orthorhombic Mo2 Nb1 W1 [Cmmm, no. 65] / revTPSS / density of states within about 0.2 eV of the Fermi level 0.448 states/eV per atom / mean Fermi velocity 7.516 10⁵ m/s
tetragonal Ge1 Hf2 [I4/mcm, no. 140] / DFT (PBE) (remark: doubtful: it includes the strain energy of another functional's geometry) / energy of formation -0.64 eV per atom
ZnCd3Se4 [P-43m] / DFT (PBEsol) / transverse speed of sound in a polycrystal 1.797 km/s / elastic Debye temperature 201.5 K
MgGeO2 [R-3m], on the lattice of MgGeN2 / r2SCAN meta-GGA / hole mass (harmonic mean over directions) 0.547 m_e
trigonal Al2 Cu1 Pt1 [P3m1, no. 156] / DFT (PBE) / density of states within about 0.2 eV of the Fermi level 0.349 states/eV per atom
rhombohedral C2 Ta1 Ti1 [R-3m, no. 166] / DFT (PBE) / volume 10.7 Å³ per atom
Ti2CGe MAX phase [P63/mmc, no. 194], (0001) in-plane biaxial strain of +3% / MACE-MPA-0 (machine-learned potential) / volume 13.8 Å³ per atom
trigonal Al1 N2 Y1 [P3m1, no. 156], (0001) in-plane biaxial strain of +1.5% / DFT (PBEsol) / strain normal to the (0001) plane -1.752 %
tetragonal Hg1 Na2 O2 [I4/mmm, no. 139], (001) in-plane biaxial strain of -3% / DFT (PBEsol) / volume 14.7 Å³ per atom [lab value: unstrained Hg1 Na2 O2 (I4/mmm): volume = 15.49 Å³/atom (diffraction)]
bcc Ba / DFT (PBEsol) / lattice constant a 4.879 Å / density 3.927 g/cm³ / mean distance to the nearest neighbour 4.225 Å [lab value: a = 5.025 Å (293 K), density = 3594 kg/m³ (293 K)]
CrB-type CaSi [Cmcm] / MACE-MPA-0 (machine-learned potential) / volume 23.6 Å³ per atom [lab value: volume = 24.22 Å³/atom (diffraction)]
NaScS2 [R-3m] / DFT (PBEsol) / volume 19.7 Å³ per atom